Computed values

[DFT (LDA)] AuCuNi₂Sn₂ (P3̄m1, #164): DOS within ~0.2 eV of EF = 0.341 states/eV per atom
[DFT-PBE] InSbTe3, sheet, -1.5% biaxial strain in its plane: calculated min. direct gap = 1.060 eV
[PET-OMat-S (machine-learned potential)] InNbS₄ (R3̄m, #166): min. optical phonon freq. at Γ (imag. as negative) = -33.99 cm-1
[vdW-DF] Mo₃O₁₂W (Pm, #6): mean atomic volume = 14.0 Å^3/atom
[WC] rock-salt CuO: density of states at the Fermi level = 0.710 states/eV per atom, mean carrier speed at the Fermi energy = 4.764 10⁵ m/s
[SCAN] HfZr2CrN4 (C2/m): DOS within ~0.2 eV of EF = 0.302 states/eV per atom, spin polarization near the Fermi level = -0.88 %, largest local magnetic moment (spin contribution) = 2.518 μ_B
[DFT-PBE] KScNb2O6 (P4/mmm): mean atomic volume = 12.8 Å^3/atom
[DFT-r2SCAN] CuMg₃O₄ (Pm3̄m, #221), on the lattice of Mg3CdO4: C44 = 114.4 GPa, largest local magnetic moment (spin contribution) = 0.174 μ_B, Hill-averaged Poisson ratio = 0.219, longitudinal sound velocity vl (polycrystalline) = 6.816 km s⁻¹, transverse elastic wave velocity in the polycrystal = 4.090 km s⁻¹, Debye temperature from elastic constants = 613.3 K
[r2SCAN+rVV10] MgO₃Sn (R32, #155) (remark: doubtful): directional harmonic mean hole mass ⟨1/mh*⟩⁻¹ = 2.204 m0
[DFT-PBE] AsCsH₂O₄ (P2₁/m, #11), +1% uniaxial strain along [100], other dimensions held: strain energy = 0.161 meV per atom, longitudinal stress in uniaxial tension (+) or compression (−) = 0.624 GPa
[PW91] δ-NW (P6̄m2, #187): heat of formation = -0.12 eV/atom [experiment: formation enthalpy = -24.5 kJ/mol (δ, WC-type, 298 K)]
[PBE+D3(BJ)] In₄SSe₂Te (P3m1, #156) (remark: doubtful: the gap is so narrow that the bands may be inverted): CBM effective mass = 0.05 m0
[DFT-PBE] GeO₆SiZr (P2, #3), at 10 GPa: unit cell dimension a = 5.081 angstrom, b lattice parameter = 6.181 angstrom, c-axis lattice parameter = 5.456 angstrom, crystal density = 3.190 g/cm^3, average nearest-neighbor distance = 1.676 angstrom, minimum first-shell distance around Ge = 1.714 angstrom
[LAK] Ba₂NbO₆Zr (P4/mmm, #123) (remark: doubtful: it includes the strain energy of another functional's geometry): heat of formation = -3.37 eV/atom
[SevenNet-0 (machine-learned potential)] fluorite-type Ga₂Pt, +1.6% biaxial strain in the (001) plane: min. optical phonon freq. at Γ (imag. as negative) = 132.7 cm-1
[PBE+U] CoIr₂O₆Pt (P2/m, #10): unit cell dimension a = 6.141 angstrom, b lattice parameter = 3.208 angstrom, c-axis lattice parameter = 6.189 angstrom, interaxial angle β in the conventional cell = 109.3 °
[DFT-HSE06] Ba2ZrTiO6 (Fm-3m), at 5 GPa: calculated min. direct gap = 3.897 eV
[GLLB-SC] Hf₂S₃Se₃Ti (Cm, #8), +1.5% biaxial strain in the (001) plane: calculated band-gap energy = 0.76 eV
[GFN1-xTB (tight binding)] CN₈Si₅ (F4̄3m, #216): mean atomic volume = 8.3 Å^3/atom
[PET-OMat-S+D3(BJ) (machine-learned potential)] As2Se3 (C2/m), -2% biaxial strain in the (100) plane: min. optical phonon freq. at Γ (imag. as negative) = 53.64 cm-1
[rev-vdW-DF2] B2NP (R3m), +0.8% uniaxial strain along [0001]: strain energy = 1.009 meV per atom, longitudinal stress in uniaxial tension (+) or compression (−) = 4.525 GPa
[SevenNet-l3i5 (machine-learned potential)] antiperovskite Ca3SnO (Pm-3m), +1.2% shear strain between [001] and [110]: strain energy = 0.362 meV per atom, τ = 0.426 GPa
[MACE-MPA-0 (machine-learned potential)] InSe (Pnma, #62): total energy with respect to the Pnnm structure = 66.25 meV per atom
[HSE06@PBE] AsGaInP (R3m, #160), -1.5% uniaxial strain along [11-20]: calculated band-gap energy = 0.75 eV
[optB86b-vdW] LaYAl2O6 (I-42m), -1.5% uniaxial strain along [001]: calculated band-gap energy = 3.82 eV
[DFT-PBEsol] rock-salt AgBr (Fm3̄m, #225), at 1.5 GPa: mean atomic volume = 22.4 Å^3/atom [experiment: AgBr (Fm-3m) at ambient pressure: volume = 24.07 Å³/atom (diffraction)]
[PBE0+SOC] NiAs-type BaO (P63/mmc), -1% biaxial strain in the (0001) plane: calculated min. direct gap = 4.559 eV [experiment: unstrained BaO (NaCl type, Fm-3m): smallest direct gap = 3.98 eV (single crystal, 2 K, direct gap at X point)]
[DFT-PBE] Cu2Sb-type Mn₂Sb, +3% uniaxial strain along [001]: calculated band-gap energy = 0.00 eV
[DFT-PBEsol] As₃Ga₂NSc₂ (I4/mmm, #139): bulk modulus K = 98 GPa
[DFT-PBEsol] GaAlO3 (R3m): mean atomic volume = 10.8 Å^3/atom
[rigid-ion Morse (force field)] O₄TiZr (Cmmm, #65), +0.8% biaxial strain in the (100) plane: mean atomic volume = 11.7 Å^3/atom
[DFT (LDA)] CaCu5-type Cu₅Y (P6/mmm, #191), -1% biaxial strain in the (0001) plane: strain energy = 1.888 meV per atom, average in-plane stress (tensile positive) = -2.086 GPa